DFT results

rhombohedral Lu$_4$Sn$_3$PbO$_{14}$ (space group R$\bar{3}$m) by MACE-MPA-0 (machine-learned potential) → volume 12.8 Å^3/atom
monoclinic C$_6$H$_4$S$_4$ (space group P2$_1$/c), at 4.5 GPa by HSE06+D3(BJ) → volume 11.1 Å^3/atom; vs experiment: C6H4S4 (P21/c) at ambient pressure: volume = 13.96 Å³/atom (150 K, diffraction)
tetragonal VWMoPd (space group P4mm), P4mm order with 29% unlike pairs by PET-OMat-S (machine-learned potential) → volume 15.2 Å^3/atom
monoclinic CH$_7$N$_3$O$_3$ (space group P2$_1$/c) by MACE-MPA-0+D3(BJ) (machine-learned potential) (remark: doubtful: it relaxed to a cell whose proportions differ from the given one's by over 8%) → volume 8.9 Å^3/atom
tetragonal Zr$_5$In$_2$Pb (space group I4/mmm) by DFT-PBEsol → volume 21.7 Å^3/atom
orthorhombic La$_2$Y$_2$PtCu$_3$ (space group Pmm2), Pmm2 order with 75% unlike pairs by DFT-r2SCAN → volume 23.5 Å^3/atom
monoclinic Hf$_2$PdSi$_2$ (space group C2/m) by DFT-PBEsol → volume 16.3 Å^3/atom
chalcopyrite silver aluminum ditelluride by PET-OMat-S (machine-learned potential) → volume 31.5 Å^3/atom; vs experiment: volume = 29.31 Å³/atom (diffraction)
monoclinic Cd$_3$S$_2$Te (space group Cm), +3% biaxial strain in the (001) plane by DFT-HSE06 → volume 29.6 Å^3/atom
monoclinic ZrWS$_3$Se (space group Pm), +3% uniaxial strain along [001] by GFN1-xTB (tight binding) (remark: doubtful: it relaxed to a cell whose proportions differ from the given one's by over 8%) → volume 20.1 Å^3/atom
tetragonal LiGa$_6$Al (space group P4/mmm), at 10 GPa by OFR2 → volume 14.5 Å^3/atom
monoclinic BaBiBS$_4$ (space group C2/m) by DFT-r2SCAN → volume 25.5 Å^3/atom; vs experiment: volume = 24.76 Å³/atom (293 K, diffraction)
La4Al3 (space group R-3) by DFT-HSE06 → volume 28.6 Å^3/atom
monoclinic ScGaAl$_2$N$_4$ (space group Pm), Pm order with 62% unlike pairs by DFT-PBEsol → volume 11.6 Å^3/atom
monoclinic Cu$_8$AgAu (space group P2/m) by EAM (force field) → volume 13.2 Å^3/atom
tetragonal Hg$_3$S$_2$Se (space group P$\bar{4}$m2), P-4m2 order with 44% unlike pairs by DFT-r2SCAN → volume 27.3 Å^3/atom
orthorhombic Ti$_5$Mo$_6$Cu (space group Immm) by MACE-MPA-0 (machine-learned potential) → volume 15.5 Å^3/atom
Zr4Mo3 (space group I4/mmm) by DFT-PBEsol → volume 18.7 Å^3/atom
tetragonal CuGaBr$_4$ (space group I$\bar{4}$) by optB88-vdW (remark: doubtful: it relaxed to a cell whose proportions differ from the given one's by over 8%) → volume 28.6 Å^3/atom
tetragonal ScMnGe (space group P4/nmm) by SevenNet-l3i5 (machine-learned potential) → volume 16.9 Å^3/atom
triclinic C$_7$H$_9$NO$_6$S (space group P$\bar{1}$) by rVV10 → volume 9.4 Å^3/atom; vs experiment: volume = 9.66 Å³/atom (293 K, diffraction)
monoclinic LaLuCl$_2$Br$_4$ (space group C2) by optB88-vdW → volume 34.0 Å^3/atom
C4H9N5 (space group C2/c), -1.5% biaxial strain in the (001) plane by rVV10 → volume 8.4 Å^3/atom; vs experiment: unstrained C4H9N5 (C2/c): volume = 8.69 Å³/atom (150 K, diffraction)
rhombohedral NaBe$_2$Zn$_2$P$_3$ (space group R3m), R3m order with 67% unlike pairs by DFT-PBEsol → volume 16.3 Å^3/atom
orthorhombic Ti$_4$Pd$_3$Pt (space group Fmm2) by DFT-PBEsol → volume 15.1 Å^3/atom
VMo8 (space group I4/mmm), +1.6% biaxial strain in the (001) plane by PET-OMat-S (machine-learned potential) → volume 15.8 Å^3/atom
tetragonal NiPd$_5$Si$_3$ (space group I$\bar{4}$m2), -0.5% uniaxial strain along [100] by DFT-PBEsol → volume 14.6 Å^3/atom
Cd4Sn3S7 (space group Imm2) by DFT-PBEsol → volume 21.4 Å^3/atom
hexagonal plutonium monosulphide (space group P6$_3$/mmc), started as wurtzite by DFT-r2SCAN → volume 27.9 Å^3/atom; vs experiment: PuS (Fm-3m): volume = 21.21 Å³/atom (diffraction)
rhombohedral Cs$_3$Rb$_2$CuSbP (space group R3m) by DFT-HSE06 → volume 39.4 Å^3/atom
orthorhombic Al$_3$Sb$_2$Se (space group Immm) by DFT-r2SCAN → volume 22.2 Å^3/atom
KBe4As3 (space group P4/mmm) by PET-OMat-S (machine-learned potential) → volume 17.6 Å^3/atom